Calculations on Ir8Pd in I4/mmm with DFT (r2SCAN) yield a density of states at the Fermi level with spin-orbit coupling of 1.04 per eV per atom. Calculations on polar orthorhombic ZrO2 with DFT (r2SCAN) yield a compression modulus of 205 GPa. Experiment gives ZrO2 (P21/c) a bulk modulus of 187 GPa (single crystal, average of single-crystal elastic constants from Brillouin scattering). Calculations on Tl3F4 in R-3m with DFT (r2SCAN) yield an energy spacing of the two uppermost valence bands of 0.00 eV. Calculations on Al2SnO5 in Cmcm with DFT (r2SCAN) yield an electron DOS mass m_de of 0.41 m_e, an effective density of states in the conduction band at 300 K of 6.6e+18 cm⁻³, an energy distance from the lowest conduction band to the next of 1.37 eV, an effective hole mass of 2.7 m_e, a density-of-states mass m_d* for holes of 9.8 m_e and an effective density of states at the valence band edge at 300 K of 7.7e+20 cm⁻³. Calculations on K3Fe2Cl8 in P-1 with r2SCAN+U+rVV10 yield a largest local spin moment inside an integration sphere of 3.72 Bohr magnetons. With DFT (r2SCAN), we obtain for ScWB4 in Immm (remark: metallic, and in good metals electrons carry most of the heat) a K/G of 1.17, a speed of sound (longitudinal) of 8.35 km/s, a transverse acoustic velocity of 5.27 km/s, an average sound velocity of 5.80 km/s, a Debye characteristic temperature of 829 K and a glass limit of κ_lat of 2.4 W/m-K. With r2SCAN+rVV10 shifted to the HSE06 gap, we obtain for C22H10F6 in P21/c a n(0) of 1.93, an optical dielectric constant of 3.71, a real part of the complex refractive index at 589 nm of 2.07, a Δn (long-wavelength limit) of 0.737, a birefringence at 589 nm of 0.990 and an absorption threshold for vertical transitions at α = 1 μm⁻¹ of 3.11 eV. With r2SCAN+rVV10, we obtain for Pt2IrS6 in C2/m a PDOS(E_F) of platinum 5d orbitals per eV per atom of Pt of 0.14, a PDOS(E_F) of iridium 5d orbitals per eV per atom of Ir of 1.00 and a PDOS(E_F) of sulfur 3p orbitals per eV per atom of S of 0.44. With DFT (r2SCAN), we obtain for Nb6FeAs2 in P-62m a net magnetization of 0.00 μ_B/atom. With DFT (r2SCAN), we obtain for beta-Ca(BH4)2 in P42/m a cell volume per atom of 8.9 Å3/atom. Calculations on Ag3CoF6 in P21/c with r2SCAN+U shifted to the HSE06 gap yield a computed absorption edge offset above E_g of 0.02 eV, an absorption threshold for vertical transitions at α = 10 μm⁻¹ of 2.62 eV, a direct-transition absorption coefficient α(589 nm) of 0.00 per μm and an ideal solar conversion efficiency of a 0.5 micron thick PV cell without phonon-assisted absorption of 11.3 %. With r2SCAN+U+rVV10, we obtain for KTl2MoCl6 in R-3m a cell volume per atom of 32.1 Å3/atom.